{"formula": "rock-salt AgBr", "sg": "Fm-3m", "xc": "DFT (PBE)", "volume [Å³ per atom]": 25, "expt.": "volume 24.04 Å³/atom (diffraction)"}